Simulation summary

WC-type MoN (space group P-6m2) by LDA → density of states within about 0.2 eV of the Fermi level 0.534 states/eV per atom, mean Fermi velocity 6.376 10⁵ m/s
Nb3RuCN2 (space group I4mm), at 4 GPa by PW91 → density of states within about 0.2 eV of the Fermi level 0.563 states/eV per atom
RbSn2PCl6 (space group P4/mmm, tetragonal), +2.4% isotropic strain within the (100) plane by SCAN → density of states within about 0.2 eV of the Fermi level 1.438 states/eV per atom
HfNb4C2N3 (space group R3m), +1.6% biaxial strain in the (0001) plane, other dimensions held by r2SCAN+rVV10 → density of states within about 0.2 eV of the Fermi level 0.347 states/eV per atom
BaHfGe2Cl (space group Cc, monoclinic), uniaxially strained by +2.4% along [100], zero transverse strain by PBE → density of states within about 0.2 eV of the Fermi level 0.357 states/eV per atom, energy relative to the unstrained cell 2.422 meV/atom, uniaxial stress, positive in tension 1.197 GPa
BiRuO3 (space group R3c), -4.5% uniaxial strain along [0001] by PBEsol → density of states within about 0.2 eV of the Fermi level 0.571 states/eV per atom, energy relative to the unstrained cell 14.97 meV/atom, uniaxial stress, positive in tension -9.368 GPa
PbSiCSn (space group P3m1, trigonal), lattice fixed to that of GeSiCSn by PBEsol → density of states within about 0.2 eV of the Fermi level 0.325 states/eV per atom, mean Fermi velocity 4.295 10⁵ m/s
NbPt2S2Te4 (space group P3m1, trigonal), -1% isotropic strain within the (0001) plane by r2SCAN → density of states within about 0.2 eV of the Fermi level 0.536 states/eV per atom
WRuAl3 (space group I4mm, tetragonal) by r2SCAN → density of states within about 0.2 eV of the Fermi level 0.670 states/eV per atom
Pb3NiTe4 (space group R3m, rhombohedral) by LDA → density of states within about 0.2 eV of the Fermi level 0.688 states/eV per atom
cubic LuCu5, -2% isotropic strain within the (001) plane by PBE → density of states within about 0.2 eV of the Fermi level 0.509 states/eV per atom
YAu4In (space group F-43m, cubic) by revPBE (remark: doubtful) → density of states within about 0.2 eV of the Fermi level 0.123 states/eV per atom
NbMoS4 (space group P-6m2, hexagonal) by r2SCAN+rVV10 → density of states within about 0.2 eV of the Fermi level 0.415 states/eV per atom
HfWS5 (space group I4mm), at 2 GPa by PBE → density of states within about 0.2 eV of the Fermi level 0.462 states/eV per atom
Fe3NiP4 (space group Pm, monoclinic) by revTPSS → density of states within about 0.2 eV of the Fermi level 0.336 states/eV per atom
Fe3Ni2 (space group I4/mmm, tetragonal) by PBE → density of states within about 0.2 eV of the Fermi level 1.407 states/eV per atom, spin polarisation near the Fermi level -77.93 %, largest spin moment on one atom 2.825 μB; vs experiment: Fe0.6Ni0.4 (alloy, Fm-3m): ordered moment 2.44 μB (polycrystal, for Fe, 298 K, disordered, neutron scattering)
Ag3Au3Sn2 (space group P-6m2), on the lattice of Ag3Cu3Sn2 by PBEsol → density of states within about 0.2 eV of the Fermi level 0.232 states/eV per atom
stannite Cu2MnSnS4 (space group I-42m), +1.5% biaxial strain in the (100) plane by WC → density of states within about 0.2 eV of the Fermi level 0.102 states/eV per atom, spin polarisation near the Fermi level 17.22 %, largest spin moment on one atom 4.261 μB; vs experiment: Cu2MnSnS4 (I-42m): ordered moment 4.28 μB (for Mn, at 2 K, by neutron diffraction, on a single crystal)
6R-calcium disilicide by r2SCAN+D4 → density of states within about 0.2 eV of the Fermi level 0.147 states/eV per atom
TiTaB2 (space group R-3m) by LDA (VWN) → density of states within about 0.2 eV of the Fermi level 0.368 states/eV per atom, mean Fermi velocity 6.519 10⁵ m/s
TiSnN2 (space group R-3m, rhombohedral), at a pressure of 7.5 GPa by WC → density of states within about 0.2 eV of the Fermi level 0.175 states/eV per atom, mean Fermi velocity 2.878 10⁵ m/s
TaPtS2Se2 (space group P-3m1, trigonal), +0.5% isotropic strain within the (0001) plane by LDA → density of states within about 0.2 eV of the Fermi level 0.355 states/eV per atom
TiPtSi2 (space group Pmma) by PBE → density of states within about 0.2 eV of the Fermi level 0.517 states/eV per atom
CaSn2Pb (space group P4/mmm, tetragonal) by PBE (remark: doubtful) → density of states within about 0.2 eV of the Fermi level 0.356 states/eV per atom, mean Fermi velocity 5.636 10⁵ m/s